## Mg₃ZnSi₂O₈ [No. 166]
rigid-ion Morse (force field) results
volume: 9.6 Å³ per atom

## AlCoMoNi [No. 47]
DFT (PBEsol) results
volume: 12.4 Å³ per atom

## SrNiSi [P4/nmm]
PET-OMat-S (machine-learned potential) results
volume: 23.8 Å³ per atom

## Na₃HgF₆ [No. 146], at 8 GPa
r2SCAN meta-GGA results
volume: 12.4 Å³ per atom

## HfRhCuSn [F-43m]
r2SCAN-L results
volume: 16.7 Å³ per atom

## ZnP [P-1]
PET-OMat-S (machine-learned potential) results
volume: 18.8 Å³ per atom

## BaZnSi [No. 194]
r2SCAN meta-GGA results
volume: 26.9 Å³ per atom
lab value: volume 26.90 Å³/atom (diffraction)

## Ag₂CdSiS₄ [No. 121]
DFT (PBEsol) results
volume: 21.5 Å³ per atom

## HgSn2ZnS4 [C2/m]
SevenNet-l3i5 (machine-learned potential) results
volume: 23.5 Å³ per atom

## SnGe₄C [No. 119], -0.75% biaxial strain in the (001) plane
PET-OMAD-S (machine-learned potential) results
volume: 20.2 Å³ per atom

## Al₂PAs [No. 26], at 4 GPa
DFT (PBEsol) results
volume: 20.7 Å³ per atom

## Sc₃Pt₂Mg [No. 123]
DFT-LDA results
volume: 18.2 Å³ per atom

## HfTiN [No. 65]
HSE06 hybrid DFT results
volume: 13.7 Å³ per atom

## PdCoIn₂ [No. 225]
MACE-MPA-0 (machine-learned potential) results
volume: 16.6 Å³ per atom

## BaSrAg₂Ga₆ [No. 38]
DFT (PBEsol) results
volume: 21.5 Å³ per atom

## Sr₃SSe₂ [No. 164], +1% uniaxial strain along [1-100]
HISS results
volume: 29.6 Å³ per atom

## Mg₂LiInSe₄ [No. 8]
r2SCAN meta-GGA results
volume: 26.3 Å³ per atom

## ScTiIn [No. 63]
PET-OMat-S (machine-learned potential) results
volume: 21.1 Å³ per atom

## HgTe [P42/mnm]
optPBE-vdW results
volume: 39.5 Å³ per atom
lab value: HgTe (F-43m): volume 34.01 Å³/atom (diffraction)

## Bi₂O₃ (bismuth trioxide) [No. 167]
SCAN+rVV10 results
volume: 15.8 Å³ per atom
lab value: Bi2O3 (P-421c): volume 16.88 Å³/atom (diffraction)

## ZrNiSi [No. 12]
SevenNet-0 (machine-learned potential) results
volume: 15.2 Å³ per atom

## MgTe (magnesium telluride) [No. 129]
MACE-MPA-0+D3(BJ) (machine-learned potential) results
remark: doubtful: it relaxed to a cell whose proportions differ from the given one's by over 8%
volume: 29.3 Å³ per atom
lab value: MgTe (P63mc): volume 32.42 Å³/atom (diffraction)

## ZrNi₂Ag₃ [No. 191]
PET-OMat-S (machine-learned potential) results
volume: 16.9 Å³ per atom

## SrHg3Ga [I4mm]
HSE06 hybrid DFT results
volume: 25.7 Å³ per atom